First-principles data

When PbHfGeSiO₈ in No. 3 is calculated with PBEsol, the calculated smallest direct gap is 1.586 eV.

We ran MACE-MPA-0 (machine-learned potential) on GeSnSTe in No. 123 (external pressure of 3 GPa) and found that its volume is 25.0 Å³ per atom.

We ran PBE+D3(BJ) on Sb₂AsClI₂ in No. 26 and found that its calculated band gap is 0.41 eV.

When half-Heusler ZnLiN ((110) in-plane biaxial strain of +0.8%) is calculated with PBEsol, the lowest optical phonon at the zone centre (negative if imaginary) is 324.9 cm⁻¹.

When AlMoTaTi in No. 216 is calculated with revTPSS, the volume is 16.1 Å³ per atom.

When NiSi in No. 59 (-3% [001] uniaxial strain) is calculated with PBEsol (remark: without LO-TO splitting), the highest zone-center phonon is 467 cm⁻¹. Experiment gives NiSi (Pnma) a highest zone-centre phonon of 398 cm⁻¹ (film, Raman scattering at room temperature).

We ran PBE+D3(BJ) on MnCl₂ in No. 137 (remark: not the ground state) and found that its bulk modulus is 18 GPa. As measured, MnCl2 (R-3m) has a bulk modulus of 17.8 GPa.

When HfZrN in Pm (-1.5% biaxial strain in the (001) plane) is calculated with r²SCAN, the lattice constant a is 5.390 Å, the lattice constant b is 3.212 Å, the lattice constant c is 10.74 Å, the density is 10.13 g/cm³, the mean distance to the nearest neighbour is 2.227 Å and the shortest distance from Hf to its first shell of neighbours is 2.204 Å.

When Al₃AsBi₂ in No. 156 is calculated with PBEsol (remark: without LO-TO splitting), the highest zone-center phonon is 340 cm⁻¹.

We ran LDA on Mg2SiGeO6 in Cm (+2.25% shear strain between [010] and [100]) (remark: doubtful) and found that its hole mass (harmonic mean over directions) is 5.234 m_e.

We ran LAK on Sn₂MgO₅ in No. 63 and found that its volume is 13.1 Å³ per atom.

We ran PBEsol on FeCoPdCu in Pmmm and found that its magnetic moment is 1.22 μB per atom.

When PbCsFBr₂ in No. 123 (-2.25% [110] uniaxial strain) is calculated with WC, the calculated smallest direct gap is 1.415 eV.

We ran LDA on SnGeO₂ in No. 99 and found that its hole mass (harmonic mean over directions) is 1.070 m_e.

When Pb₂F₂ClBr in No. 99 (+3% [100] uniaxial strain) is calculated with PBE, the hole mass (harmonic mean over directions) is 1.251 m_e, the energy relative to the unstrained cell is 2.591 meV/atom and the uniaxial stress, positive in tension is 1.235 GPa.

We ran PET-OMat-S (machine-learned potential) on a 2D slab of TiHfS₂Se₂ (isotropic in-plane strain of +0.5%) and found that its energy relative to the unstrained cell is 0.482 meV/atom and its mean in-plane stress, positive in tension is 0.411 N/m.

We ran PBE on Al4B4Sb5As3 in P3m1 and found that its volume is 21.8 Å³ per atom.

When Cr₃Si in No. 223 is calculated with PBEsol, the lowest optical phonon at the zone centre (negative if imaginary) is 218.1 cm⁻¹.

We ran LAK on TiHfLaNaO₆ in No. 216 (remark: doubtful: it includes the strain energy of another functional's geometry) and found that its formation energy is -3.47 eV per atom.

We ran r²SCAN on TiZrPb₂O₆ in No. 160 (remark: doubtful) and found that its shortest distance from Pb to another atom is 2.458 Å.

When MnCrO₄ in No. 65 (-1.5% [100] uniaxial strain) is calculated with PBEsol, the density of states within about 0.2 eV of the Fermi level is 0.342 states/eV per atom, the spin polarisation near the Fermi level is -65.18 %, the largest spin moment on one atom is 2.128 μB, the energy relative to the unstrained cell is 3.121 meV/atom and the uniaxial stress, positive in tension is -7.294 GPa.

We ran PET-OMat-S (machine-learned potential) on Ga₃Sb₂PAs₄ in No. 160 and found that its volume is 27.7 Å³ per atom.

When WTiNb₂O₈ in No. 8 (+0.75% [001] uniaxial strain) is calculated with PBE, the density of states within about 0.4 eV of the Fermi level is 0.361 states/eV per atom.

We ran PBEsol on AgCoGdB₂ in No. 119 (external pressure of 16 GPa) and found that its magnetic moment is 1.45 μB per atom.